First-principles data

r²SCAN run on Mg2ZnCd3O6 (Cm) finished: maximum zone-centre phonon frequency ω_max of the modelled cell = 588.1 cm^-1, energy relative to the composition-weighted average of MgZn2O3 and MgCd2O3 in their P3m1 forms = 8.830 meV atom⁻¹
PBE run on rhombohedral AgYF4 (R-3m) finished: length of lattice vector a = 3.969 Å, cell length c = 20.12 Å, ρ = 4.950 g cm⁻³, avg. NN distance rNN = 2.294 Å, smallest interatomic separation = 2.168 Å
PBE+D3(BJ) run on trigonal MoSeTe (P-3m1), atomically thin sheet, 1 ML finished: calculated Eg^dir = 1.390 eV
rev-vdW-DF2 run on orthorhombic ordered W0.25Mo0.75O3 (Amm2), atomically thin sheet, 1 ML (remark: doubtful) finished: E_vac − E_VBM = 8.26 eV
PBEsol run on triclinic BeLiBO3 (P-1), (010) slab, 7.9 Å slab finished: E_surf = 1.34 J/m^2
HSEsol run on kyanite (Al2SiO5), germanium dopant on an aluminum site (site 3 of 4), 1 out of 8 (remark: doubtful: a missing or small moment may come from starting with too little spin, or none) finished: calculated largest gap near EF = 4.260 eV, calculated highest occupied to lowest unoccupied eigenvalue gap = 0.000 eV, cell spin magnetic moment = 0.000 Bohr magnetons, largest on-site spin moment = 0.000 Bohr magnetons; vs lab value: undoped Al2SiO5 (kyanite, P-1): band gap 9.4 eV (300 K, normal-incidence specular reflectance)
PBEsol run on WNbTaSe4S2, neutral sulfur vacancy (next to 2 Ta and 1 W) in a sheet, 27-atom simulation cell finished: thickness excluding van der Waals radii = 3.585 Å, average displacement of first-nearest-neighbor atoms away from the defect site = -0.052 Å, max. displacement of host atoms = 0.123 Å
HSE06 run on rhombohedral carbon (R-3m), atomically thin sheet, 1 ML (remark: doubtful) finished: E_vac − EF = 4.30 eV; vs lab value: C (graphene monolayer, P63/mmc): work function 4.47 eV (monolayer, UPS)
PBE0@PBE run on monoclinic ordered W0.5Mo0.5Te2 (Cm), atomically thin sheet, thickness of 2 layers finished: calculated bandgap energy = 2.03 eV
PBEsol run on FePt2Ni (Pmmm), (110) surface, 8.6 Å film finished: avg. NN distance rNN = 2.582 Å, height difference between the highest and lowest nuclei in the film = 6.421 Å, smallest interatomic separation = 2.562 Å
PBE run on cubic MgSr (Pm-3m) finished: formation energy = -0.06 eV per atom
LDA run on orthorhombic lithium gallium sulfide (Pna21), (010) slab, 3.9 Å slab finished: calculated Eg^dir = 3.062 eV; vs lab value: bulk LiGaS2 (orthorhombic Pna21): band gap 4.15 eV (single crystal, optical absorption)
PBEsol+D3(BJ) run on trigonal Ga3In2AlAs6 (P31m), (10-10) slab, 18.4 Å slab finished: calculated bandgap energy = 0.68 eV
HSE06@PBE run on PbCd2S3 (Imm2), (100) surface, 8.4 Å film finished: E_vac − E_VBM = 5.55 eV
PBE run on rhombohedral Al2Cs2S3O (R-3m) finished: Debye temperature from elastic wave velocities = 268.3 K
r²SCAN run on Ta2WMoSi8 (Cmm2) finished: length of lattice vector a = 4.594 Å, unit cell dimension b = 7.962 Å, cell length c = 9.159 Å, ρ = 8.589 g cm⁻³, avg. NN distance rNN = 2.630 Å, smallest interatomic separation = 2.612 Å
PBE run on monoclinic MoTaSe4 (Cm) (remark: doubtful: it includes the strain energy of another functional's geometry) finished: formation energy = -0.71 eV per atom
PBEsol run on coesite (silicon dioxide), silver dopant on a silicon site (site 1 of 2), 1 out of 8 finished: substitution energy E_sub = 12.02 eV
PBE run on cubic aluminum nitride (F-43m), (110) slab, 18.5 Å slab finished: conduction band minimum below the vacuum level = 2.72 eV; vs lab value: AlN (wurtzite, P63mc): electron affinity 1.9 eV (298 K)
HSE06@PBE run on orthorhombic KCsTe3 (Cmc21), (110) slab, 13.9 Å slab finished: calculated Eg^dir = 1.248 eV
PBEsol run on orthorhombic ordered Ta0.5Nb0.5B (Amm2), (010) slab, 4.9 Å slab finished: E_vac − EF = 4.10 eV
HSE06 run on clinopyroxene magnesium metagermanate (C2/c) finished: calculated Eg^dir = 4.453 eV; vs lab value: MgGeO3 (Pbca): optical gap 5.68 eV (polycrystal, 295 K, diffuse reflectance)
PBEsol run on indium(III) antimonide, (110) slab, 11.5 Å slab finished: calculated bandgap energy = 0.56 eV; vs lab value: bulk InSb (cubic, F-43m): band gap 0.18 eV (300 K)
r²SCAN run on perovskite AlTi3C, neutral interstitial oxygen, 40-atom simulation cell finished: density of states within about 0.4 eV of the Fermi energy = 0.605 states/eV per atom